First-principles data

ordered Cs0.5K0.5I [No. 129] by r2SCAN+rVV10 => modulus of rigidity 5 GPa, Young's modulus E 14 GPa
CrWO4 [No. 65] by r2SCANh => average volume per atom 10.4 Å³/atom
PbBiAsF2 [No. 160] by HSE06 (remark: without spin-orbit coupling) => computed VBM–CBM gap 0.16 eV
Lu2PtC [Cmcm] by r2SCAN+rVV10 => magnetic moment 0.00 Bohr magnetons per atom
CaMgB4 [No. 191] by r2SCAN => density 2.76 g/cc, E_hull (compound itself excluded from the hull) 210 meV per atom, E_coh per atom 4.94 eV per atom, D(E_F) 0.28 per eV per atom
MgBeS2 [No. 122], temperature: 300, grain: 20 by r2SCAN+rVV10 => lattice thermal conductivity along [001] at 300 K obtained by solving the BTE with r2SCAN force constants 21.24 W/m·K
W2CuGaAl4 [P-4m2] by r2SCAN, with independent particles => extinction coefficient k of the film at 365 nm 2.72, film RI at 365 nm 4.20
Sn2IrO6 [No. 136], temperature: 300 by Boltzmann equation in r2SCAN => mean relative phonon linewidth at 300 K (BTE, r2SCAN) 0.68 %, coherence fraction κ_C/(κ_P + κ_C) at 300 K from r2SCAN BTE calculations 0.91 %
BeAl2SiN4 [I-4] by HSE06 => magnetic moment 0.00 Bohr magnetons per atom
KNa2PO4 [No. 33] by PBEsol, for one domain at 0 K => absolute value of the piezoelectric charge constant d_33 along the c axis 6.1 pC/N
In2TiSe5 [No. 2] by a learned potential, harmonic, on a structure that the potential relaxed and DFT didn't => lowest Γ-point optical phonon frequency from a machine-learned potential (negative if imaginary) 36 cm-1, ML-potential frequency of the top Gamma-point phonon excluding the LO shift 285 cm-1, MLIP-predicted frequency of the softest cell-doubling mode (negative for an unstable mode) 22 cm-1, largest imaginary phonon frequency from a machine-learning potential (given as negative, 0 if none) 0 cm-1, maximum phonon frequency (machine-learning potential) 306 cm-1, MLIP-predicted mean phonon wavenumber 140 cm-1
Tc3N2 [R-3m] by r2SCAN => compression modulus 370 GPa
B2AsP [No. 122] by HSE06 => computed direct band gap 2.04 eV, density 4.23 g/cc, E_hull (compound itself excluded from the hull) 16 meV per atom
ordered Hf0.25Zr1.75O3S [No. 17] by HSE06 => computed VBM–CBM gap 2.01 eV
AgCu2TaTe4 [No. 111], carriers: holes by a thermal average over PBEsol's bands (fitted to HSE06's, with spin-orbit coupling) => hole conductivity effective mass (HSE06 bands) 0.481 mₑ
scandium(III) hydride [No. 225] by r2SCAN => magnetic moment 0.00 Bohr magnetons per atom
LiFe2AlRh2O8 [P43212], (101) surface by r2SCAN+U => γ_surf 1.71 J/m2
CaPd3Ti4O12 [No. 204] by r2SCAN => average volume per atom 10.5 Å³/atom; vs measured: volume 10.54 Å³/atom (300 K, diffraction)
Mo2Si5 [No. 139] by PBEsol => E_form -0.33 eV per atom
NiTi2O5 [No. 15] by HSE06, on the structure from r2SCAN, of the electrons alone, at long wavelengths => double refraction 0.106, optical refractive index 2.301
AgHgCdInS4(010) surface [No. 7] by r2SCAN+rVV10 => γ_surf 0.42 J/m2
ordered Cd0.4Zn0.6In0.2Ga0.8AsS [No. 25], carriers: holes by HSE06 with spin-orbit coupling where it matters, at 300 K => HSE06 hole DOS mass 0.58 mₑ
SbOF [P41] by r2SCAN => magnetic moment 0.00 Bohr magnetons per atom
trigermanium tetranitride [No. 215] by r2SCAN, quasi-harmonic to first order => mean linear thermal expansion coefficient at 300 K from r2SCAN 2.9 10⁻⁶/K, linear thermal expansivity α averaged from 300 K to 1000 K using the r2SCAN meta-GGA 4.5 10⁻⁶/K, r2SCAN-calculated mean Grüneisen constant at 300 K 0.64, α_V B_T (300 K, r²SCAN) 1.49 MPa/K
indium(II) telluride [No. 194] by HSE06+D3 => computed VBM–CBM gap 0.81 eV; vs measured: InTe (P63/mmc): band gap 2.1 eV (film, 1 layer, scanning tunnelling spectroscopy)
SrCd2Sb2 [No. 164], temperature: 600, bands: hse06, carriers: holes, doping: 19 by r2SCAN's bands fitted to HSE06's (with spin-orbit coupling) => HSE06+SOC band gap of the bands used 0.40 eV
IrBe [Pm-3m] by r2SCAN => E_form -0.58 eV per atom
Nb2GeSi2As [P4mm], spin-orbit: if heavy by r2SCAN => electrical resistivity of a square nanowire 8 nm wide at 300 K (r2SCAN, with any SOC correction) 41.6 μΩ-cm
Lu4C3 [I-43d] by r2SCAN => density 11.07 g/cc, E_hull (compound itself excluded from the hull) -1 meV per atom, E_coh per atom 6.20 eV per atom
Rb3TbF6 [I4/mmm] by HSE06 (remark: 4f levels left out) => computed direct band gap 6.85 eV
copper sesquioxide [No. 43], temperature: 600, bands: hse06, doping: 21 by Boltzmann transport at a constant relaxation time (r2SCAN's bands fitted to HSE06's, with spin-orbit coupling) => Seebeck coefficient at 600 K and an electron concentration of 10²¹ cm⁻³ in the constant relaxation time approximation -116 uV/K, conductivity effective mass m*_c at 600 K for an electron concentration of 10²¹ cm⁻³ 1.29 mₑ, electron complexity factor at 600 K and n = 10²¹ cm⁻³ 2.2, n-type PF_max (600 K, τ = 10 fs) 31.4 μW/(cm K²), maximum n-type power factor along the best axis at 600 K (τ = 10 fs) 43.5 μW/(cm K²), n-type power factor anisotropy at 600 K (best-axis peak over worst-axis value at the same doping) 2.4
wurtzite GaP [P63mc], (10-10) surface by r2SCAN => γ_surf 0.78 J/m2; vs measured: GaP (F-43m): surface energy 1.5 J/m² (single crystal, (110) face, indentation bend fracture)